Computed values

1. Bi8Se3S (P3m1): PBE+D3(BJ) volume per atom 29.7 A^3/atom
2. HgCdK2Cl6 (P4/mmm), pressurized to 1.5 GPa: HSE06 hybrid DFT calculated smallest valence-to-conduction band gap at the same k-point 3.165 eV
3. SnGe3O8 (Immm), +1.6% uniaxial strain along [010], other dimensions held: PET-OMat-S+D3(BJ) (machine-learned potential) total energy per atom referenced to zero strain 3.257 meV/atom, uniaxial normal stress (compression negative) 6.172 GPa
4. Ni2PCl (P-4m2): PET-OMat-S (machine-learned potential) volume per atom 15.7 A^3/atom
5. WMoS2Se2 (P-3m1), -0.5% uniaxial strain along [1-100]: DFT (PBEsol) calculated smallest valence-to-conduction band gap at the same k-point 1.380 eV; vs measured: WMoS2Se2 (alloy, P63/mmc): optical gap = 1.74 eV (nanostructure, UV-Vis absorbance)
6. Ga2NbScSb2 (Amm2): DFT (PBE) N(E) within ~0.2 eV of E_F 0.337 states/eV per atom
7. CrNb3S6 (P6322), spins alternating (0001) planes: SCAN maximum local spin moment 2.766 μ_B
8. ScGaN2 (R-3m), on the lattice of ScAlN2: PET-OMAD-S (machine-learned potential) (remark: without LO-TO splitting) highest Γ-point phonon frequency 662 cm⁻¹
9. NaInS2 (R-3m), +1.2% biaxial strain in the (0001) plane: DFT (PBE) unit-cell edge length a 3.896 angstrom, lattice parameter c 19.95 angstrom, mass density 3.835 g cm⁻³, avg. NN distance r_NN 2.741 angstrom, shortest In nearest-neighbour distance 2.679 angstrom, longest In bond length in the first coordination shell 2.679 angstrom; vs measured: unstrained NaInS2 (R-3m): a = 3.803, c = 19.89 Å (powder, X-ray diffraction)
10. HfSi2N4 (Cc): DFT (PBEsol) calculated band gap 1.80 eV
11. SrCaF2I2 (R-3m): PET-MAD-S 1.6+D3(BJ) (machine-learned potential) E_f -3.05 eV/atom
12. Fe (Fm-3m): DFT (PBEsol) (remark: doubtful) bulk modulus K 306 GPa; vs measured: Fe (α, Im-3m): bulk modulus = 170 GPa
13. WMoGe2Si2 (P4mm), +1% uniaxial strain along [110]: PET-OMat-S (machine-learned potential) total energy per atom referenced to zero strain 1.630 meV/atom, uniaxial normal stress (compression negative) 3.586 GPa
14. AlGaIn2O6 (R3), uniaxially strained by +1% along [0001]: GW (G0W0@PBEsol) calculated band gap 3.79 eV
15. V3Co3AsP (C2): DFT (PBE) total magnetic moment per atom 0.13 μB/atom
16. Ru3LuC (Pm-3m), (110) in-plane biaxial strain of -1.2%: r2SCAN meta-GGA mass density 11.94 g cm⁻³, avg. NN distance r_NN 2.205 angstrom, shortest Lu nearest-neighbour distance 2.868 angstrom, longest Lu bond length in the first coordination shell 2.928 angstrom, strain perpendicular to the (110) plane 0.865 %